Simulation summary

In2AlGaO6 (Pm, No. 6)
functional: DFT (LDA)
effective mass of electrons: 0.20 mₑ

K3PtO2 (100) surface (P42/mnm, No. 136), 12.5 Å thin film
functional: DFT-PBE
work function: 2.63 eV

alpha′-Ag3In (Pm-3m), neutral In vacancy, 32-atom cell
functional: DFT-PBE
remark: doubtful
DOS near E_F (about ±0.4 eV): 0.300 states/eV per atom

lithium hafnate (Li2HfO3) (C2/m, No. 12), (100) face, 9.3 Å thin film
functional: HSE06@PBE
VBM depth below vacuum: 7.19 eV

alpha-lead(II) oxide (P4/nmm, No. 129)
functional: r2SCAN+rVV10
computed band gap E_g: 1.45 eV
experiment: band gap = 1.92 eV (α-PbO litharge, tetragonal)

ordered Li2Se0.5S0.5 (P4/mmm, No. 123)
functional: DFT-PBE
largest normal-mode wavenumber at the simulation cell's Brillouin-zone center: 485.8 cm⁻¹
alloy formation enthalpy from the Fm-3m parent compounds Li2Se and Li2S: 6.741 meV atom⁻¹

WTiGe2 (Pmm2, No. 25)
functional: optB86b-vdW
DOS near E_F (about ±0.4 eV): 0.488 states/eV per atom

α-germanium selenide
functional: rev-vdW-DF2
atomic volume: 23.6 A^3/atom
experiment: volume = 22.91 Å³/atom (diffraction)

Na2BiSbO4 (C2)
functional: MACE-MPA-0 (machine-learned potential)
modulus of rigidity (Hill average): 22.38 GPa
isotropic Young's modulus in the Voigt–Reuss–Hill (VRH) scheme: 55.96 GPa
largest normal-mode wavenumber at the simulation cell's Brillouin-zone center: 548.0 cm⁻¹
alloy formation enthalpy from the C2/c parent compounds NaBiO2 and NaSbO2: -0.493 meV atom⁻¹
Voigt-Reuss-Hill Poisson ratio ν_VRH: 0.250
aggregate compressional wave velocity V_P: 3.438 km s⁻¹

HfZrGe2O8 (Cm, No. 8)
functional: DFT-PBEsol
mean interatomic distance between zirconium and its 6 nearest neighbouring atoms: 2.097 Å
mean interatomic distance between hafnium and its 6 nearest neighbouring atoms: 2.083 Å

Pb4Sn4S4TeSe3 (R3m)
functional: DFT-PBE
atomic volume: 28.7 A^3/atom

MnCoPb (11-20) surface (P63/mmc, No. 194), 4.5 Å thin film
functional: DFT-PBE
nearest-neighbor distance averaged over all atoms: 2.546 Å
slab thickness d between the centres of the outermost atoms: 3.652 Å
minimum distance between any two atoms: 2.500 Å

PdSn4 (001) surface (Ccce, No. 68), 13.1 Å thin film
functional: DFT-r2SCAN
work function: 4.37 eV

NbFeSb (F-43m), neutral Nb vacancy, 24-atom cell, from the pure elements
functional: PET-OMat-S+D3(BJ) (machine-learned potential)
ΔE_f: 3.25 eV

L10 NiPt
functional: LDA (VWN)
net magnetic moment μ: 0.49 Bohr magnetons per atom
experiment: Ni0.5Pt0.5 (alloy, Fm-3m): saturation moment per atom = 0.22 μB (average moment per atom)

CaAl2PbSi (11-20) surface (P3m1, No. 156), 4.3 Å thin film
functional: DFT-PBE
VBM depth below vacuum: 4.25 eV

Ge4Si3C (R3m, No. 160), neutral Ge monovacancy (site 4 of 4), 32-atom supercell
functional: DFT-r2SCAN
mean outward relaxation of the nearest neighbours around the defect: -0.181 Å
max. displacement of host atoms: 0.197 Å

L10 NiFe (110) surface, 5.2 Å thin film
functional: DFT (LDA)
remark: doubtful: the k-mesh, or the interpolation on it, may be too coarse
net magnetic moment μ: 1.69 Bohr magnetons per atom

tetragonal perovskite barium metaplumbate
functional: PBEsol0
remark: doubtful
computed band gap E_g: 1.18 eV

Sn3PtSe2S6 (R-3m)
functional: DFT-PBEsol
atomic volume: 23.4 A^3/atom

Ge2NBr (Pmn21, No. 31)
functional: rev-vdW-DF2
heat of formation: -0.19 eV atom⁻¹

ZrTiSi2 (Pmc21), (010) surface, 5.1 Å film
functional: DFT-PBEsol
DOS near E_F (about ±0.2 eV): 1.173 states/eV per atom

LaScSb (100) surface (I4/mmm, No. 139), 6.7 Å thin film
functional: MACE-MPA-0 (machine-learned potential)
surface energy γ: 0.84 J/m2

rock-salt tin telluride, neutral Te monovacancy, 32-atom supercell
functional: DFT-HSE06
computed widest gap in the density of states around E_F: 0.257 eV
computed E_LUMO − E_HOMO: 0.257 eV
experiment: undoped SnTe (rock salt, Fm-3m): band gap = 0.18 eV